DFT results

formula  symmetry  system  functional  remark  result  lab value
Ge3Sn3Se2Te4  C2/m  -  PBEsol  -  lowest optical phonon frequency at Γ (imaginary shown as negative) -47.20 1/cm  -
Nb₂Rh₃Ta  P4/mmm, #123  -  r2SCAN+rVV10  -  theoretical band-gap energy 0.00 eV  -
Ba3Mg3AsN2H3  R3  -  HSE06  without LO-TO splitting  ω_max(Γ) 1187 1/cm  -
AlNi₂Pd  P4/mmm, #123  -  EAM (force field)  -  bulk elastic modulus 100 GPa  -
As₂Ga₄PSb  P4̄2m, #111  -  PBEsol  -  E_f -0.25 eV/atom  -
scheelite-type O₄VY  -  -  HSEsol  -  volume per atom 11.4 Å3/atom  O4VY (I41/amd): volume 13.28 Å³/atom (diffraction)
chalcopyrite CdSiAs2  I-42d  -  SCAN+rVV10  -  volume per atom 23.6 Å3/atom  -
BrI  P2₁/c, #14  at 2 GPa  r2SCAN+D3(BJ)  doubtful: it relaxed to a cell whose proportions differ from the given one's by over 8%  volume per atom 33.1 Å3/atom  -
AsBiCaSrZn  Cmc2₁, #36  -  r2SCAN  doubtful  average electron effective mass 0.11 m_0  -
N₂OScTa  Pmc2₁, #26  -  PBEsol  -  bulk elastic modulus 153 GPa  -
Sr2CdBiSb  Cmc21  -  r2SCAN  -  hole effective mass mh* harmonically averaged over directions 0.187 m_0  -
rhombohedral perovskite CoLaO₃  -  -  PBEsol+SOC  -  theoretical band-gap energy 0.00 eV  band gap 0.3 eV